When Co₆PtGe₄ (P3m1) (biaxial ε∥ = +3%, (0001) plane) is calculated with PBEsol, the density of states within about 0.4 eV of the Fermi level is 1.114 states/eV per atom, the spin polarisation near the Fermi level is -39.08 %, the largest spin moment on one atom is 1.420 μB, the energy relative to the unstrained cell is 20.57 meV/atom and the mean in-plane stress, positive in tension is 8.547 GPa. We ran SOGGA on Zr2Ti2Hg (Cmmm) and found that its density of states within about 0.2 eV of the Fermi level is 1.135 states/eV per atom. When Nb11Cr (Cmmm) is calculated with r2SCAN, the volume is 17.5 Å³ per atom. We ran PBEsol on CaIrO3-type MgGeO₃ (under 2 GPa) and found that its hole mass (harmonic mean over directions) is 1.728 m_e. When Hf₂MnCo₃ (P6₃/mmc) is calculated with r2SCAN (remark: not the ground state), the formation energy is -0.28 eV per atom. We ran r2SCAN+rVV10 on Sn₃TiSSe₇ (Cm) and found that its shear modulus (Hill average) is 18.69 GPa, its Young's modulus (Hill average) is 46.63 GPa and its Poisson's ratio (Hill average) is 0.248. We ran HSE06 on Cs2AgSbF6 (Fm-3m) and found that its density is 4.959 g/cm³, its mean distance to the nearest neighbour is 2.443 Å, its lattice constant a is 9.346 Å and its mean distance from the Ag site to its 6 nearest neighbours is 2.483 Å. When FeIr2Al4 (I4/mmm) is calculated with r2SCAN-L, the volume is 14.4 Å³ per atom. When Sc3CuGa3Ge2 (P-62m) is calculated with MACE-MPA-0 (machine-learned potential), the volume is 17.3 Å³ per atom. We ran OFR2 on Ni3Sb (I4/mmm) and found that its density of states within about 0.2 eV of the Fermi level is 0.751 states/eV per atom and its mean Fermi velocity is 3.910 10⁵ m/s. We ran GFN1-xTB (tight binding) on Bi₃SbSeTe₅ (R3m) (under 1 GPa) and found that its volume is 28.8 Å³ per atom. We ran PET-OMAD-S (machine-learned potential) on ordered HgGe₀.₅Si₀.₅As₂ (P1) and found that its formation energy is 0.08 eV per atom. We ran HSE06+D3(BJ) on C₁₆H₁₅ (P1̄) (under 1.5 GPa) (remark: doubtful: the cell isn't fully relaxed) and found that its calculated smallest direct gap is 1.717 eV. When RbBrCl₂ (R3̄m) is calculated with rSCAN, the hole mass (harmonic mean over directions) is 2.258 m_e. We ran PBEsol on RuCo₄Al₅ (Cmmm) (biaxial ε∥ = -0.8%, (001) plane) and found that its density of states within about 0.2 eV of the Fermi level is 0.311 states/eV per atom, its energy relative to the unstrained cell is 1.890 meV/atom and its mean in-plane stress, positive in tension is -3.031 GPa. When SmAg₂Zn (R3̄m) is calculated with r2SCAN, the density of states within about 0.2 eV of the Fermi level is 2.120 states/eV per atom, the mean Fermi velocity is 1.661 10⁵ m/s, the spin polarisation near the Fermi level is 81.85 %, the largest spin moment on one atom is 5.679 μB and the energy relative to the C2/c structure is 61.06 meV/atom. We ran PET-MAD-S 1.6 (machine-learned potential) on Pt₃Cu₅ (Cmmm) (remark: without LO-TO splitting) and found that its highest zone-center phonon frequency is 233 cm⁻¹. We ran HLE16 on Al₂TeO₆ (P3̄1m) (biaxial ε∥ = +3%, (112̄0) plane) and found that its calculated smallest direct gap is 1.373 eV. In experiments on unstrained SrCuO2 (Cmcm), the band gap is 1.42 eV (single crystal, 300 K, polarized absorption). When SrCuO2 (Cmcm) (-3.6% uniaxial strain along [001]) is calculated with PBEsol, the calculated band gap is 0.00 eV. When PtCu₆Al (P6̄m2) (in the unit cell of PtCu₆In) is calculated with WC (remark: doubtful), the density of states within about 0.2 eV of the Fermi level is 0.350 states/eV per atom. When As4GeS8 (F-43m) (at 4.5 GPa) is calculated with PBE0, the onset of strong absorption (10 per μm) is 2.972 eV, the reflectance at 589 nm is 30.92 %, the refractive index at 589 nm is 3.505, the extinction coefficient at 589 nm is 0.000, the refractive index at 193 nm is 1.894 and the extinction coefficient at 193 nm is 2.451. When Ba2HfBiO6 (P-1) is calculated with r2SCAN, the volume is 15.6 Å³ per atom. When Sr₂CdGeN (P2₁/m) (in the unit cell of Sr₂ZnGeN) is calculated with PBEsol, the density of states within about 0.2 eV of the Fermi level is 0.426 states/eV per atom, the shear modulus (Hill average) is 25.55 GPa, the Young's modulus (Hill average) is 67.84 GPa, the Poisson's ratio (Hill average) is 0.328, the longitudinal speed of sound in a polycrystal is 4.257 km/s and the transverse speed of sound in a polycrystal is 2.156 km/s. When Ag2Sn3 (P63/mmc) is calculated with PET-OMAD-S (machine-learned potential), the shear modulus (Hill average) is 13.42 GPa, the Young's modulus (Hill average) is 37.57 GPa, the elastic constant C11 is 76.93 GPa, the elastic constant C12 is 59.14 GPa, the elastic constant C13 is 47.61 GPa and the elastic constant C33 is 98.57 GPa. We ran rVV10 on C₅H₉NSe₃S (P1) and found that its lowest optical phonon at the zone centre (negative if imaginary) is 42.08 cm⁻¹. When SrMn₂Te₃ (P3̄m1) is calculated with LDA (VWN) (remark: not the ground state), the net magnetic moment is 1.63 μB per atom. We ran PBEsol on MgSnZnSe₃ (P3m1) and found that its density of states within about 0.2 eV of the Fermi level is 0.062 states/eV per atom. When TiVCrN₃ (P3m1) is calculated with SCAN (remark: doubtful), the volume is 9.2 Å³ per atom. When Al₃LuSc₂O₉ (P3m1) is calculated with MACE-MPA-0 (machine-learned potential), the volume is 12.2 Å³ per atom. We ran PBEsol on AgCu2S2O10 (C2/m) (-2% uniaxial strain along [010]) and found that its energy relative to the unstrained cell is 1.231 meV/atom and its uniaxial stress, positive in tension is -1.192 GPa. We ran rVV10 on C10H10Cl2HgN6O2 (P-1) and found that its formation energy is -0.28 eV per atom. When half-Heusler YNiSb (biaxial ε∥ = -1.6%, (001) plane) is calculated with HSE06, the calculated smallest direct gap is 1.523 eV.